Simulation summary

compound & space group & functional & remark & result & observed \\
\hline
layered LiFeO$_2$ & - & DFT (r2SCAN) & - & largest atomic moment 3.88 μB; magnetisation 0.00 T; lead of parallel spins over the best other order -14 meV per magnetic atom & LiFeO2 (tetragonal, I41/amd): ordered moment = 4.5 μB (for Fe, 77 K) \\
RbFe$_2$F$_6$ & Imma, no. 74 & r²SCAN+rVV10 & - & largest atomic moment 3.77 μB; magnetisation 0.01 T; size of the spin polarisation at Fermi level 8 %; lead of parallel spins over the best other order -55 meV per magnetic atom & - \\
RbVMoBr6 & P3m1 & r²SCAN+U+rVV10 & - & largest atomic moment 2.51 μB; magnetisation 0.00 T; lead of parallel spins over the best other order -120 meV per magnetic atom & - \\
Sr$_2$CoO$_4$ & Ama2, no. 40 & DFT (r2SCAN) & - & largest atomic moment 2.94 μB; magnetisation 0.00 T; lead of parallel spins over the best other order -5 meV per magnetic atom & - \\
MnFeSbO6 & P312 & r²SCAN+U & - & largest atomic moment 4.08 μB; magnetisation 0.00 T; lead of parallel spins over the best other order -21.7 meV per magnetic atom & - \\
NaMn$_2$Cl$_6$ & C2, no. 5 & DFT (r2SCAN) & - & largest atomic moment 4.16 μB; magnetisation 0.53 T; size of the spin polarisation at Fermi level 100 %; lead of parallel spins over the best other order 18.7 meV per magnetic atom & - \\
KNiAsO$_4$ & R-3, no. 148 & r²SCAN+rVV10 & - & largest atomic moment 1.66 μB; magnetisation 0.00 T; lead of parallel spins over the best other order -5 meV per magnetic atom & ordered moment = 1.8 μB (for Ni, neutron powder diffraction) \\
YFe$_2$Ge$_3$ & Cmmm, no. 65 & DFT (r2SCAN) & the magnetic order is undecided & largest atomic moment 2.30 μB; magnetisation 0.00 T; size of the spin polarisation at Fermi level 0.0 %; lead of parallel spins over the best other order -3 meV per magnetic atom & - \\
U$_2$O$_3$ & P-3m1, no. 164 & DFT (r2SCAN) & - & largest atomic moment 2.05 μB; magnetisation 0.00 T; size of the spin polarisation at Fermi level 0.0 %; lead of parallel spins over the best other order -101.1 meV per magnetic atom & - \\
KTaVCl$_7$ & P4$_2$/mmc, no. 131 & r²SCAN+rVV10 & - & largest atomic moment 2.34 μB; magnetisation 0.00 T; lead of parallel spins over the best other order -40 meV per magnetic atom & - \\
CrTcCl6 & R3 & r²SCAN+U & - & largest atomic moment 2.84 μB; magnetisation 0.00 T; lead of parallel spins over the best other order -14 meV per magnetic atom & - \\
LaCeTeF$_4$ & R3m, no. 160 & r²SCAN+U & the magnetic order is undecided & largest atomic moment 0.95 μB; magnetisation 0.09 T; lead of parallel spins over the best other order 0.0 meV per magnetic atom & - \\
Rb$_2$CuMoCl$_6$ & P-6m2, no. 187 & r²SCAN+rVV10 & - & largest atomic moment 1.69 μB; magnetisation 0.00 T & - \\
Ta$_3$Co$_2$B$_3$Te & C2/m, no. 12 & r²SCAN+rVV10 & the magnetic order is undecided & largest atomic moment 0.66 μB; magnetisation 0.00 T; size of the spin polarisation at Fermi level 0.0 %; lead of parallel spins over the best other order -1 meV per magnetic atom & - \\
LiCuMnTe2 & Fdd2 & DFT (r2SCAN) & - & largest atomic moment 4.26 μB; magnetisation 0.00 T; lead of parallel spins over the best other order -87 meV per magnetic atom & - \\
La$_2$AlVO$_6$ & P2$_1$/c, no. 14 & DFT (r2SCAN) & - & largest atomic moment 1.43 μB; magnetisation 0.00 T; lead of parallel spins over the best other order -13 meV per magnetic atom & - \\